According to PET-OMat-S+D3(BJ) (machine-learned potential), 2H-WSe2 (space group P63/mmc) (remark: without LO-TO splitting) has a highest zone-center phonon of 305 cm⁻¹. In experiments on it, the highest zone-centre phonon is 310 cm⁻¹ (resonant Raman scattering). At the DFT (PBEsol) level, trigonal Mg2Y2LuIn (space group P-3m1) (+0.75% biaxial strain in the (0001) plane) (remark: without LO-TO splitting) shows a highest zone-center phonon of 240 cm⁻¹. At the r2SCAN meta-GGA level, orthorhombic CsAuMgTe2 (space group Cmme) (remark: without LO-TO splitting) shows a highest zone-center phonon of 285 cm⁻¹. At the HSE06 hybrid DFT level, Ir2CoGa (space group P4/mmm) (remark: not the ground state; doubtful; without LO-TO splitting) shows a highest zone-center phonon of 253 cm⁻¹. According to DFT (PBEsol), TaFe3Ni2 (space group Fmm2) (remark: without LO-TO splitting) has a highest zone-center phonon of 391 cm⁻¹. According to PET-MAD-S 1.6+D3(BJ) (machine-learned potential), monoclinic ZnAsS3 (space group C2/m) (+1.5% biaxial strain in the (001) plane) (remark: without LO-TO splitting) has a highest zone-center phonon of 414 cm⁻¹. According to PET-MAD-S 1.6+D3(BJ) (machine-learned potential), rhombohedral InTe (space group R3m) (-4.5% biaxial strain in the (0001) plane, other dimensions held) (remark: without LO-TO splitting) has a highest zone-center phonon of 226 cm⁻¹. At the r2SCAN+rVV10 level, trigonal Mo4S2Se5Te (space group P3m1) (remark: without LO-TO splitting) shows a highest zone-center phonon of 373 cm⁻¹. At the PET-MAD-S 1.6 (machine-learned potential) level, tetragonal Cs2PbCl2At2 (space group I4/mmm) (at 1.5 GPa) (remark: without LO-TO splitting) shows a highest zone-center phonon of 169 cm⁻¹. According to DFT (PBEsol), Cd2GaPN4 (space group Pmn21) (remark: without LO-TO splitting) has a highest zone-center phonon of 918 cm⁻¹. According to PET-OMAD-S (machine-learned potential), monoclinic Hg4S2SeTe (space group Cm) (on the lattice of Pb4S2SeTe) (remark: without LO-TO splitting) has a highest zone-center phonon of 274 cm⁻¹. At the DFT (PBEsol) level, tetragonal MoNi4 (space group I4/m) (+3% biaxial strain in the (001) plane, other dimensions held) (remark: without LO-TO splitting) shows a highest zone-center phonon of 232 cm⁻¹. At the r2SCAN meta-GGA level, monoclinic Fe2Pt3Ni (space group C2/m) (remark: without LO-TO splitting) shows a highest zone-center phonon of 232 cm⁻¹. At the DFT (PBEsol) level, trigonal In6As5N (space group P31m) (+0.5% biaxial strain in the (10-10) plane) (remark: without LO-TO splitting) shows a highest zone-center phonon of 475 cm⁻¹. According to DFT (PBEsol), hexagonal NbRuGe (space group P-6m2) (remark: without LO-TO splitting) has a highest zone-center phonon of 274 cm⁻¹. At the r2SCAN meta-GGA level, CaSbO2Cl (space group P21/m) (+2% biaxial strain in the (001) plane) (remark: without LO-TO splitting) shows a highest zone-center phonon of 652 cm⁻¹.